orthorhombic AgGaS₂ (010), slab thickness = 11.9 Å by GAM => calculated band-gap energy 2.01 eV [observed: AgGaS2 (Pna21): band gap = 2.7 eV (nanostructure, 295 K, optical absorption)]
trigonal Hf₃Ta₂NbC₆ [P3m1], Zr substituting for Hf (site 2 of 3), 1 in every 9 substituted by PBEsol => energy of substitution 0.16 eV
trigonal Hf₂ZrC₂N (10-10) [P-3m1], slab thickness = 11.3 Å by r²SCAN+SOC (remark: doubtful: it includes the strain energy of another functional's geometry) => surface formation energy 3.95 J m-2
LiIrPb2O6 [R3], Bi substituting for Pb (site 2 of 2), 1 in 8 by HSE06 => near-Fermi-level density of states (DOS, window half-width ≈ 0.4 eV) 0.214 states/eV per atom
triclinic LaAu₃As₂ [P-1] by PBEsol => volume 20.8 Å^3/atom
orthorhombic YGe₃ (110) [Cmcm], slab thickness = 3.9 Å by r²SCAN => surface formation energy 0.99 J m-2
rhombohedral Ti₄MoC₄N [R-3m], neutral Ti-on-Mo antisite, 40-atom simulation cell, with respect to the elemental phases by HSE06 (remark: doubtful: it includes the strain energy of another functional's geometry) => formation energy -2.35 eV
monoclinic CdPbAsP (010) [Cc], slab thickness = 8.6 Å by r²SCAN => average distance from each atom to its closest neighbor 2.588 Å, film thickness (nucleus to nucleus) 7.149 Å, separation of the closest pair of atoms 2.523 Å